Computed values

intermetallic TiV$_2$Ru [F-43m], P = 6 GPa
functional: HSE06 hybrid DFT
density of states within about 0.2 eV of the Fermi level: 0.920 states/eV per atom
mean Fermi velocity: 4.572 10⁵ m/s

stannite Ag$_2$ZnSnS$_4$
functional: HSE06 hybrid DFT
lattice constant a: 5.514 Å
lattice constant c: 12.22 Å
density: 4.719 g/cm³
mean distance to the nearest neighbour: 2.426 Å
shortest distance from Ag to its first shell of neighbours: 2.564 Å
longest distance from Ag to its first shell of neighbours: 2.564 Å
experiment: a = 5.786, c = 10.829 Å (pirquitasite, stannite type); Ag2ZnSnS4 (pirquitasite, I-4): density 4.822 g/cm³ (calculated from X-ray cell, X-ray diffraction)

intermetallic ZrCoZn [Cmcm], ε_[001] = +0.8%, uniaxial
functional: HISS
density of states within about 0.2 eV of the Fermi level: 0.389 states/eV per atom
energy relative to the unstrained cell: 0.541 meV/atom
uniaxial stress, positive in tension: 1.407 GPa

Cs$_5$AgCl$_4$ (cesium silver chloride) [I4/mmm]
functional: DFT (PBEsol)
remark: without LO-TO splitting
top optical phonon: 134 cm⁻¹

Hg$_4$Se$_2$STe [Amm2]
functional: DFT (PBEsol)
volume: 29.3 Å³ per atom

Sr2CrWO6 [I4/m]
functional: PBEsol+DMFT
largest lasting moment of a d shell in the paramagnet: 2.371 μB
largest instantaneous moment of a d shell: 2.685 μB

intermetallic Ta$_2$Mo$_3$ [R-3m]
functional: DFT (PBEsol)
remark: without LO-TO splitting
top optical phonon: 243 cm⁻¹

V$_5$RuGe$_2$ (vanadium ruthenium germanide) [P-4m2]
functional: optB86b-vdW
volume: 13.1 Å³ per atom

Si$_5$CGe$_4$ [R3m], ε_[0001] = -2%, uniaxial
functional: SevenNet-l3i5 (machine-learned potential)
volume: 19.4 Å³ per atom

PbZn$_2$HgSe$_2$Te$_2$ [Cm]
functional: PET-OMat-S (machine-learned potential)
energy of formation: -0.37 eV per atom

SrRuSn3 [I4mm]
functional: AM05
density of states within about 0.2 eV of the Fermi level: 0.704 states/eV per atom

inverse perovskite Sr$_3$SnO, (001) biaxial strain, ε = +1.2%
functional: MACE-MPA-0 (machine-learned potential)
lowest optical phonon at the zone centre (negative if imaginary): 71.18 cm⁻¹

TiS$_3$ (titanium sulfide) [Cmcm]
functional: DFT-LDA
volume: 17.4 Å³ per atom
experiment: TiS3 (P21/m): volume 18.12 Å³/atom (293 K, diffraction)

MgZn$_5$Te$_6$ (magnesium zinc telluride) [Pmm2]
functional: r2SCAN meta-GGA
lowest optical phonon at the zone centre (negative if imaginary): 35.88 cm⁻¹
mean lattice thermal conductivity at 300 K: 13.18 W/(m K)
mean lattice thermal conductivity at 300 K with a single isotope of each element: 13.59 W/(m K)

Rb$_2$TeSOF$_4$ [Cm]
functional: r2SCAN+D4
mean electronic relative permittivity: 2.521
long-wavelength refractive index (mean over directions): 1.588

moissanite-6H (SiC), (10-10) biaxial strain, ε = -1%
functional: r2SCAN+D4
volume: 10.1 Å³ per atom
experiment: unstrained SiC (6-layer polytype, P63mc): volume 10.36 Å³/atom (diffraction)